Calculated properties

tetragonal CuFe4Hf5(110) [P4/mmm, no. 123], t_film = 8.7 Å
functional: PBEsol
work function φ: 4.27 eV

rhombohedral VTe2 [R3m, no. 160], isolated sheet, layer count 4
functional: LDA
remark: doubtful
work function φ: 5.32 eV
experiment: VTe2 (P-3m1): work function = 4.7 eV (film, 1 layer, (001) face, 300 K, synchrotron photoemission)

orthorhombic Zr2HfN(010) [Immm, no. 71], t_film = 8.8 Å
functional: r2SCAN
work function φ: 3.39 eV

RuB2, thin (110)-oriented layer, thickness ~7 Å, P replacing the outermost B atoms
functional: rMGGAC
work function φ: 5.17 eV

tetragonal FeCd4OSe4(100) [I-4, no. 82], t_film = 18.1 Å
functional: r2SCAN
work function φ: 5.03 eV

YbPtSb [F-43m], (110) surface, 6.9 Å film
functional: SOGGA
work function φ: 3.72 eV

orthorhombic AuLa2(001) [Pnma, no. 62], t_film = 4.7 Å
functional: r2SCAN+SOC
work function φ: 2.52 eV

tetragonal GaNb4Ge(101) [P4/mcc, no. 124], t_film = 6.0 Å
functional: HSE06
work function φ: 3.88 eV

Mn [Cmcm], (001) surface, 13.1 Å film
functional: HSE06
remark: doubtful
work function φ: 4.52 eV
experiment: Mn (I-43m): work function = 4 eV

CuIrS2, (11-20) film, about 14 Å thick (on the ordered crystal's own axes), with Ru for the outermost Ir
functional: BLYP
work function φ: 4.39 eV

YbAu3 [Pmmn], (001) surface, 15.6 Å film
functional: MS-PBEl
work function φ: 3.32 eV

tetragonal PtRuW2(100) [I4/mmm, no. 139], t_film = 7.8 Å
functional: r2SCAN
work function φ: 4.77 eV

orthorhombic NbCuK2Se4(100) [Fddd, no. 70], t_film = 4.3 Å
functional: HISS
remark: doubtful: a missing or small moment may come from starting with too little spin, or none
work function φ: 3.54 eV

TiOCl [Pmmn], sheet, 1 layer
functional: rev-vdW-DF2
work function φ: 5.38 eV

Ta5Rh [Cmmm], (010) surface, 13.6 Å film
functional: r2SCAN
work function φ: 4.77 eV

trigonal Rh7Ir2(11-20) [P-31m, no. 162], t_film = 9.3 Å
functional: PBEsol
work function φ: 5.03 eV

Sb2AsS2, V_As^{×} in a sheet, simulation box of 30 atoms
functional: r2SCAN
work function φ: 4.12 eV

PtHf2Se4Te2, Bi_Te (next to 2 Hf and 1 Pt) in a sheet, 1 of 10 replaced
functional: PBEsol
remark: doubtful
work function φ: 4.59 eV

monoclinic Ag2RhSr4(110) [C2/m, no. 12], t_film = 8.8 Å
functional: r2SCAN
work function φ: 2.42 eV

orthorhombic ZnLa2Ca(010) [Immm, no. 71], t_film = 10.8 Å
functional: mBEEF
work function φ: 2.80 eV

rhombohedral PtV4(10-11) [R-3m, no. 166], t_film = 3.5 Å
functional: r2SCAN
work function φ: 3.82 eV

cubic GaNiRuMg(110) [F-43m, no. 216], t_film = 4.2 Å
functional: HSE06
work function φ: 3.79 eV

Sr2FeO3Br [P4/nmm], sheet, 1 layer
functional: rev-vdW-DF2
work function φ: 5.13 eV

rhombohedral Sn4CuPd2(10-11) [R-3m, no. 166], t_film = 11.0 Å
functional: SOGGA
work function φ: 4.30 eV

YLaMg, thin (100)-oriented layer, thickness ~8 Å, Cd replacing the outermost Mg atoms
functional: HSE06
work function φ: 3.10 eV

rhombohedral Al3Co2(10-11) [R-3m, no. 166], t_film = 9.4 Å
functional: HSE06
work function φ: 4.21 eV

orthorhombic Pt3Ba2(110) [Cmce, no. 64], t_film = 9.7 Å
functional: r2SCAN+D3(BJ)
work function φ: 2.77 eV

tetragonal Au2BaSi(110) [I41/amd, no. 141], t_film = 5.6 Å
functional: PBEsol
work function φ: 3.82 eV

Y5Bi4Se [I4/m], (100) surface, 19.4 Å film
functional: r2SCAN
work function φ: 3.50 eV

Cd2Sr, thin (110)-oriented layer, ~11 Å thick
functional: r2SCAN
work function φ: 3.10 eV

monoclinic La6CO5(010) [C2/m, no. 12], t_film = 16.4 Å
functional: r2SCAN
work function φ: 2.65 eV

cubic CoRuHfSc(110) [F-43m, no. 216], t_film = 8.9 Å
functional: r2SCAN+rVV10
work function φ: 4.33 eV